DFT results

C$_{7}$H$_{2}$NBr$_{2}$Cl (No. 11) by r²SCAN+rVV10 -> Bader volume averaged over C sites 9.8 Å^3, Bader volume averaged over H sites 5.9 Å^3, Bader volume averaged over N sites 21.6 Å^3, Bader volume averaged over Br sites 34.9 Å^3, Bader volume averaged over Cl sites 28.4 Å^3
lutetium orthovanadate (No. 63) by hybrid DFT (HSE06) -> calculated smallest valence-to-conduction band separation at the same k-point 4.86 eV, calculated band gap with SOC 4.82 eV; vs observed: LuVO4 (I41/amd): band gap 3.76 eV (optical absorption), band gap 3.87 eV (luminescence excitation spectra)
Ga$_{2}$CaTe$_{4}$ (No. 97) by r²SCAN+rVV10 shifted to the HSE06 gap -> n$_{∞}$ 3.01, optical permittivity ε$_{opt}$ 9.07, n(589 nm) 3.66, long-wavelength birefringence 0.356, birefringence Δn at 589 nm 0.433, energy at which direct absorption first reaches 1 per micrometre 2.08 eV
Ba3Ac2UAs6 (C2/m) by r²SCAN+rVV10 -> distance between the nearest uranium and arsenic atoms 2.82 Å, distance between the nearest actinium and arsenic atoms 3.17 Å, distance between the nearest barium and arsenic atoms 3.27 Å